Calculated properties

formula; space group; case; functional; remark; result; expt.
Ca3SiO; Pm-3m; -; WC; -; theoretical electronic band gap 0.00 eV; Ca3SiO (Pnma): band gap 0.87 eV (powder, diffuse reflectance)
CoGe2; I4/mcm; -; PET-OMat-S (machine-learned potential); -; "C44 41.94 GPa; νH 0.276; isotropic aggregate VP 5.195 km/s; polycrystalline transverse sound velocity 2.889 km/s; Debye temperature from elastic constants 395.5 K"; -
LaNiO6I; P312; -; HSE06; -; theoretical electronic band gap 4.15 eV; -
PtAgCuAl; Pmmm; -0.8% biaxial strain in the (001) plane; r2SCAN; -; "first-shell Ag bond distance (max.) 2.853 Å; out-of-plane strain ε⊥ for the (001) orientation 0.885 %"; -
Ruddlesden-Popper Ba2ZrO4; I4/mmm; +1.5% shear strain between [001] and [100]; LDA; doubtful; hole eff. mass (directional harmonic avg.) 1.438 m_0; -
TiIr2Al; Fm-3m; -; TM; -; formation enthalpy -0.87 eV per atom; -
C12H8N2Te4; P-1; under 0.5 GPa; MS1; -; electronic DOS in a window of about ±0.4 eV centered on the Fermi energy 0.080 states/eV per atom; -
MgVF6; C2/m; biaxially strained by -1% in the (100) plane; MACE-MPA-0+D3(BJ) (machine-learned potential); -; "energy relative to the unstrained structure 0.820 meV atom⁻¹; mean in-plane stress (negative in compression) -0.909 GPa"; -
C2Cl6Se; P21/m; under 3 GPa; GW (G0W0@r2SCAN); -; theoretical electronic band gap 3.12 eV; -
antifluorite K2ReCl6; Fm-3m; -; evGW@r2SCAN; not the ground state; theoretical electronic band gap 4.63 eV; -
MnPb4; Fmmm; biaxially strained by -1% in the (001) plane; r2SCAN; "not the ground state; doubtful: the average over energy may be far from the value at the Fermi level itself, and can even change the other way"; electronic DOS in a window of about ±0.4 eV centered on the Fermi energy 0.574 states/eV per atom; -
Rh3Ni3Cu; Cm; -; SevenNet-l3i5 (machine-learned potential); -; formation enthalpy 0.04 eV per atom; -
ZrRhAu; I4mm; -; PBEsol+SOC; -; electronic DOS in a window of about ±0.2 eV centered on the Fermi energy 0.646 states/eV per atom; -
Mg2TaN3; C2/c; -; HSE06; -; formation enthalpy -1.22 eV per atom; -
Sc3Ni4Zn2; C2/m; -; PET-OMat-S (machine-learned potential); without LO-TO splitting; highest phonon wavenumber at q = 0 (without LO–TO splitting) 256 cm^-1; -
Ba2NiO3F; P4/nmm; -; HSE06; -; formation enthalpy -2.38 eV per atom; -
Hf2CoPd9; P4/mmm; -; PBEsol; -; "mass per unit volume 12.75 g/cc; mean distance to the closest neighbouring atom 2.739 Å; lattice constant a 3.911 Å; lattice constant c 11.70 Å; mean Hf-site bond distance (CN = 12) 2.777 Å"; -
ordered Ta0.5Nb0.5W; Pmmm; biaxially strained by +3% in the (001) plane; vdW-DF-cx; -; "electronic DOS in a window of about ±0.2 eV centered on the Fermi energy 0.675 states/eV per atom; ⟨vF⟩ 6.747 10⁵ m/s; energy relative to the unstrained structure 27.68 meV atom⁻¹; mean in-plane stress (negative in compression) 9.044 GPa"; -
SrPbTe2; P4/mmm; -; PET-OMAD-S (machine-learned potential); -; formation enthalpy -1.05 eV per atom; -
ZnTiH6; R-3m; -; PBEsol+DMFT; -; "maximum long-time d-shell magnetic moment in the paramagnetic phase 0.229 Bohr magnetons; largest unscreened (instantaneous) d-shell local moment 1.610 Bohr magnetons; mass enhancement factor 1.208"; -
SrLa2PbO6; R-3; -; PBEsol; -; mean atomic volume 16.6 A^3/atom; -
RbGeTe2; I4/mcm; -; PBEsol; -; mean atomic volume 32.9 A^3/atom; -
TiNi2Al; Fm-3m; biaxially strained by -0.8% in the (001) plane; r2SCAN; -; "mass per unit volume 6.425 g/cc; mean distance to the closest neighbouring atom 2.527 Å; shortest Al–neighbor distance in the first coordination shell 2.527 Å; first-shell Al bond distance (max.) 2.527 Å; out-of-plane strain ε⊥ for the (001) orientation 1.026 %"; unstrained TiNi2Al (DO3, Fm-3m): density 6.38 g/cm³
Rh2BiAsS2; P21; -; PBEsol; -; "polycrystalline transverse sound velocity 2.975 km/s; Debye temperature from elastic constants 379.1 K"; -